First-principles data

According to mBJ, In2Al2Ga2Te5Se (space group Cm, #8) has a computed band gap of 1.70 eV. At the DFT-r2SCAN level, the (110) facet of FeCo2Al3 (space group P4/mmm, #123) (6.0 Å thick film) shows a computed band gap of 0.00 eV. According to DFT-HSE06, the (110) facet of AuSn5P4 (space group I4/mmm, #139) (11.1 Å thick film) has a computed band gap of 0.00 eV. At the DFT-r2SCAN level, SbNO (space group Cc) shows a computed band gap of 1.72 eV. According to DFT-HSE06, the (100) facet of Hf4TiN5 (space group I4/m, #87) (10.6 Å thick film) has a computed band gap of 0.00 eV. According to HISS, a sheet of Pd5SnTe2 (space group I4/mmm) (2 layers) has a computed band gap of 0.00 eV. At the DFT-r2SCAN level, LiYS2 (space group I4_1/amd, #141) shows a computed band gap of 2.43 eV. According to GAM, Cd3Zn2Te5 (space group Cm) has a computed band gap of 0.57 eV. Experiment gives Zn0.40Cd0.60Te (alloy, F-43m) a band gap of 1.84 eV (film, 4.5 K, exciton photoluminescence plus binding energy). According to DFT-PBEsol, the (10-10) surface of Al2GaB3N6 (space group P31m) (8.6 Å film) has a computed band gap of 2.61 eV. According to HSE12s, V2Te3 (space group C2/m, #12) has a computed band gap of 0.00 eV. At the DFT-HSE06 level, the (11-20) facet of FrKCl2 (space group R-3m, #166) (4.7 Å thick film) shows a computed band gap of 5.52 eV. At the DFT-HSE06 level, Ti3MoCo2Ge3 (space group Amm2) shows a computed band gap of 0.00 eV.